DFT results

Q: What does SevenNet-0 (machine-learned potential) give for Rb$_2$GeSeTe (space group P2$_1$/m) (remark: doubtful: it relaxed to a cell whose proportions differ from the given one's by over 8%)?
A: The volume is 41.4 Å³/atom.

Q: What does r²SCAN+D3(BJ) give for V$_3$Zn$_6$Al$_2$Ga (space group C2/m) (under 4 GPa pressure)?
A: The volume is 13.1 Å³/atom.

Task: estimate the HSE06 result for SrMg2Cu2 (space group Fmmm).
Answer: volume 22.9 Å³/atom

Q: What does r²SCAN-L give for Sc$_4$SiSe$_3$ (space group I4/mmm) (under uniaxial strain of +2% in the [100] direction)?
A: The volume is 20.7 Å³/atom.

Q: What does SCAN give for Sc$_2$AlN$_3$ (space group P$\bar{3}$m1) (-1% (0001) biaxial strain)?
A: The volume is 10.2 Å³/atom.

Task: estimate the r²SCAN+D3(BJ) result for LaPtI (space group P$\bar{3}$m1).
Answer: volume 32.4 Å³/atom

Q: What does r²SCAN give for Ti$_2$Pd$_2$Zn$_2$InAl (space group P$\bar{4}$m2)?
A: The volume is 15.6 Å³/atom.

Task: estimate the MS0 result for Ta2WC2Si (space group I4mm).
Answer: volume 13.3 Å³/atom

Task: estimate the HISS+SOC result for Cd4MgS3Te2 (space group R3m).
Answer: volume 28.2 Å³/atom

Q: What does PET-OMat-S (machine-learned potential) give for AlBP$_2$ (space group R3m)?
A: The volume is 16.2 Å³/atom.

Q: What does TPSS give for Li$_6$NBr$_3$ (space group P$\bar{3}$m1)?
A: The volume is 16.4 Å³/atom.
As measured, Li6NBr3 (Fm-3m) has a volume of 17.59 Å³/atom (diffraction).

Task: estimate the r²SCAN result for CuInW$_2$O$_8$ (space group C2/c).
Answer: volume 11.6 Å³/atom
When it is measured, the volume is 11.68 Å³/atom (diffraction).